Computed values

Formula & Symmetry & System & Functional & Volume per atom [Å^3/atom] & experimental value \\
\hline
magnesium lead tin telluride MgPbSn2Te4 & No. 10 & - & BEEF-vdW & 33.1 & - \\
Sc$_2$S$_2$Te & Immm & - & r2SCAN & 25.2 & - \\
Au$_3$K$_3$P$_2$ & R$\bar{3}$m & - & r2SCAN & 26.8 & - \\
Mo$_2$AgScO$_8$ & I$\bar{4}$m2 & pressure: 7.5 GPa & r2SCAN & 12.8 & - \\
ZnHgMg$_2$Te$_4$ & P$\bar{4}$m2 & - & WC & 32.4 & - \\
InTi$_4$GeC$_2$ & P$\bar{6}$m2 & - & PBEsol & 13.8 & - \\
V$_2$Ca$_3$O$_8$ & C2/m & - & r2SCAN & 12.9 & - \\
Sc$_2$MnS$_2$Se$_2$ & P1 & - & LDA & 24.3 & - \\
Al$_3$Ga$_2$ & R$\bar{3}$m & - & PBEsol & 16.6 & - \\
Al$_4$NiSi & P4/mmm & - & TM & 16.0 & - \\
GeSi$_3$C$_6$ & Cm & pressure: 5 GPa & r2SCAN & 9.6 & - \\
AgCs$_2$Cl & Cmcm & - & PBEsol & 42.4 & - \\
RhZr$_2$Mg & P4mm & pressure: 4.5 GPa & MACE-MPA-0 (machine-learned potential) & 18.7 & - \\
LiSbAs2 & I-42d & - & MACE-MPA-0 (machine-learned potential) & 26.7 & - \\
AgZn$_3$Ba$_2$ & R$\bar{3}$m & - & SevenNet-l3i5 (machine-learned potential) & 26.0 & - \\
RhCuTe4 & P2/m & at 2 GPa & MACE-MPA-0 (machine-learned potential) & 24.5 & - \\
Al$_4$Rh$_3$Ru & P4/mmm & - & PBEsol & 13.1 & - \\
AgPt$_3$ & I4/mmm & - & HSE06 & 15.6 & AgPt3 (Pm-3m): volume 14.83 Å³/atom (diffraction) \\
Ga2Al2N3P & P3m1 & - & r2SCAN+SOC & 12.8 & - \\
ZnN2F2 & C2/m & at 0.5 GPa & LDA & 12.4 & - \\
SrInN & P4/nmm & - & MACE-MPA-0 (machine-learned potential) & 21.3 & - \\
ScPO$_4$ & P2$_1$/c & - & PBEsol & 9.2 & ScPO4 (I41/amd): volume 10.50 Å³/atom (diffraction) \\
Cu2LiAsS4 & No. 121 & - & r2SCAN+SOC & 18.8 & - \\
Pb$_3$GeSn$_2$ & P3m1 & - & optB88-vdW & 38.4 & - \\